Simulation summary

| Crystal | Symmetry | Theory | Volume [Å³ per atom] | observed |
|---|---|---|---|---|
| InAlAsSb | Pmm2 | PBEsol | 29 | - |
| ordered In0.5Ga0.5As | No. 156 | PBE+D3 | 27 | - |
| In2Al3P3As2 | No. 160 | PET-MAD-S 1.6 (machine-learned potential) | 24 | - |
| CuIn4 | No. 68 | PBEsol | 22 | - |
| MoReS4 | C2/m | PBE+D3(BJ) | 17 | - |
| RuCoSi2 | P21 | PBE | 12 | - |
| Na3LiH4 | Pm-3m | PW91 | 13 | - |
| tetragonal TlInSe2 | I4/mcm | PET-OMAD-S (machine-learned potential) | 27 | volume = 27.77 Å³/atom (diffraction) |